First-principles data

Within HSE06@PBE, As1 O3 Pb1 (space group Fm-3m) (at 4 GPa) is found to have a computed energy gap of 1.18 eV.
ordered Ge2.5Si0.5N4 (space group F-43m) was studied in HSE06@PBE, where its computed energy gap equals 3.17 eV.
Within PBEsol, Cd3 Pb1 Te4 (space group R3m) is found to have a formation energy from the elements of -0.29 eV/atom.
Ca1 H2 O2 (space group P-3m1) was studied in r2SCAN+rVV10, where its computed energy gap equals 4.88 eV.
MgZnSi2N4 (space group Pc) (at 10 GPa) was studied in LDA, where its computed energy gap equals 4.11 eV.
antifluorite Li2Te (space group Fm-3m) (at 1.5 GPa) was studied in r2SCAN, where its m_h* (harmonic average over directions) equals 0.480 m_0.
Within PBE, a nanosheet of cobalt chloride (uniaxial ε = +1.5% along the shortest lattice translation) is found to have a magnetic moment of 1.00 μB/atom.
Within r2SCANh, NaLiS (space group P63/mmc) is found to have a computed smallest valence-to-conduction band gap at the same k-point of 4.471 eV.
Experimentally, Sb (R-3m) has a highest zone-centre phonon of 150 cm⁻¹ (at room temperature, by Raman spectroscopy, on crystalline antimony of 99.999% purity). rhombohedral antimony (uniaxial ε_[0001] = +1.5%, ε_⊥ = 0) was studied in PBE (remark: without LO-TO splitting), where its maximum zone-center phonon frequency (no LO-TO splitting) equals 148 cm^-1.
IrAgCuIn (space group Pmmm) (-2.25% biaxial strain in the (001) plane, other dimensions held) was studied in vdW-DF-C09, where its computed energy gap equals 0.00 eV.
Within PBEsol, ordered Ga0.5Al1.5O3 (space group R32) is found to have an average volume per atom of 8.9 Å^3/atom.
ordered AlAs0.75Sb0.25 (space group Cm) (biaxial ε_∥ = +0.5%, (010) plane) was studied in GFN1-xTB (tight binding), where its energy relative to the unstrained structure equals 0.444 meV per atom and its avg. in-plane stress (+ = tension) equals 0.593 GPa.
Experimentally, Ba2In2O5 (Ima2) has a volume of 16.97 Å³/atom (diffraction). Ba2In2O5 (space group Ima2) was studied in MACE-MPA-0+D3(BJ) (machine-learned potential), where its average volume per atom equals 17.4 Å^3/atom.
Within r2SCAN, O6 Pb2 Sn1 Zr1 (space group Amm2) (biaxial ε_∥ = -2.25%, (100) plane) is found to have an average electron effective mass of 0.31 m_0.
F5 I1 Pb3 (space group Cmc21) (sheared by +2.4% between the [010] and [100] axes) was studied in PBEsol, where its average electron effective mass equals 0.82 m_0.
As1 B1 Cr1 Fe1 (space group Pmn21) (constrained to the CrFeBP lattice) was studied in r2SCAN, where its magnetic moment equals 0.65 μB/atom.
Within PBEsol, Ni2 Pt1 Si4 Ti1 (space group Pm) (uniaxial [001] strain of -0.75%) is found to have an a of 5.635 angstrom, a unit-cell edge length b of 3.099 angstrom, a c of 6.119 angstrom, a mass density of 7.347 g/cc, an average nearest-neighbor distance of 2.358 angstrom and a shortest Ni–neighbor distance in the first coordination shell of 2.305 angstrom.
Ge1 In2 O7 Si1 (space group Cm) (biaxial ε_∥ = +1.5%, (001) plane) was studied in MACE-MPA-0 (machine-learned potential), where its energy relative to the unstrained structure equals 2.952 meV per atom and its avg. in-plane stress (+ = tension) equals 2.429 GPa.
Within PBE+D3(BJ), As1 Bi1 Cl1 Cu1 (space group R3m) (at 4 GPa) is found to have a computed energy gap of 0.45 eV.
Within PBEsol, Li1 Sb2 (space group Cmcm) ((100) biaxial strain, ε_∥ = +1.5%, ε_⊥ = 0) is found to have a D(E) averaged from about 0.2 eV below to about 0.2 eV above E_F of 0.352 states/eV per atom.
Within LDA, B5 Ga1 N6 (space group P-62m) (biaxial ε_∥ = -1.6%, (11-20) plane) is found to have a m_h* (harmonic average over directions) of 0.924 m_0.
Within PBEsol, Cs2 F2 Ga1 H4 Li1 (space group C2/m) (uniaxial [001] strain of -2%) is found to have an energy relative to the unstrained structure of 1.233 meV per atom and a uniaxial stress (tension positive) of -1.286 GPa.
Within PBE, Ge7 Ni7 Pt1 Si1 (space group Cm) (biaxial ε_∥ = -0.8%, (001) plane) is found to have a D(E) averaged from about 0.4 eV below to about 0.4 eV above E_F of 0.297 states/eV per atom.
Within rigid-ion Morse (force field), ordered Mg2Zr0.5Ti0.5O4 (space group C2/m) (uniaxial [001] strain of +3%) is found to have an energy relative to the unstrained structure of 7.375 meV per atom and a uniaxial stress (tension positive) of 6.714 GPa.
Within PBE+D3(BJ), Pt1 Te4 V1 (space group P2/m) (biaxial ε_∥ = +2%, (001) plane) is found to have a D(E) averaged from about 0.2 eV below to about 0.2 eV above E_F of 0.648 states/eV per atom, a spin polarization near E_F of 50.35 %, a maximum local spin moment of 1.590 μ_B, an energy relative to the unstrained structure of 3.675 meV per atom and an avg. in-plane stress (+ = tension) of 1.054 GPa.
As measured, ZrAs (P63/mmc) has a = 3.8, c = 12.87 Å (hexagonal). TiP-type zirconium monoarsenide (space group P63/mmc) was studied in PBEsol, where its a equals 3.785 angstrom, its c equals 12.84 angstrom, its mass density equals 6.926 g/cc, its average nearest-neighbor distance equals 2.680 angstrom and its shortest Zr–X distance (X any atom) equals 2.648 angstrom.
Within LDA, Mn2 Ni1 Pt1 (space group Pmmm) (remark: doubtful) is found to have a d_max from Pt to its first coordination shell of 2.636 angstrom.
Within PBE, zincblende Sn0.5Ge0.5 (remark: doubtful) is found to have a D(E) averaged from about 0.2 eV below to about 0.2 eV above E_F of 0.060 states/eV per atom.
Within PBE, ordered In0.5Al0.5P0.5As0.5 (space group Pmm2) (constrained to the InGaPAs lattice) is found to have a modulus of rigidity (Hill average) of 34.60 GPa and a VRH-averaged elastic modulus E of 87.39 GPa.
Within r2SCAN+D3(BJ), Nb1 Se8 W3 (space group Pmm2) is found to have a D(E) averaged from about 0.4 eV below to about 0.4 eV above E_F of 0.236 states/eV per atom.
Within RPBE, β-cobalt aluminide (remark: without LO-TO splitting) is found to have a maximum zone-center phonon frequency (no LO-TO splitting) of 320 cm^-1.
Within PBEsol, Fe1 Pd1 Si2 Zr1 (space group I-4m2) is found to have a computed energy gap of 0.00 eV.